We ran HSE06 on In5N3Sb2 in R-3m and found that its computed band-gap energy is 0.00 eV. When CaSnSSe in Pmm2 is calculated with HSE06, the crystal density is 4.349 g/cm^3, the mean nearest-neighbour distance is 2.841 angstrom, the lattice parameter a is 4.141 angstrom, the cell length b is 5.900 angstrom, the unit-cell parameter c is 4.217 angstrom and the average distance from the Ca site to its 6 nearest neighbors is 2.955 angstrom. When monoclinic ordered W0.5Mo0.5 in No. 12 is calculated with r2SCAN, the e-ph coupling constant is 0.324 and the electronic MFP λe (T = 300 K) is 15.48 nm. When Si4C3Ge in P-43m (+3% biaxial strain in the (001) plane, other dimensions held) is calculated with r2SCAN+D3(BJ) (remark: doubtful: the k-mesh, or the interpolation on it, may be too coarse), the density of states within about 0.2 eV of the Fermi energy is 0.091 states/eV per atom. When 4Hb-TaS2 (under biaxial strain of -2.25% in the (11-20) plane) is calculated with r2SCAN+D3(BJ), the volume per atom is 18.5 Å³/atom. Experimentally, unstrained TaS2 (Fmm2) has a volume of 35.06 Å³/atom (diffraction). We ran mBEEF on trigonal C2 Mo3 N2 Ti1 in No. 164 and found that its density of states within about 0.2 eV of the Fermi energy is 0.421 states/eV per atom. We ran r2SCAN on tetragonal B1 Ca1 Pt3 in No. 99 and found that its volume per atom is 15.7 Å³/atom. When rhombohedral Al1 Sb6 Sc5 in No. 146 is calculated with PBEsol, the computed band-gap energy is 0.00 eV.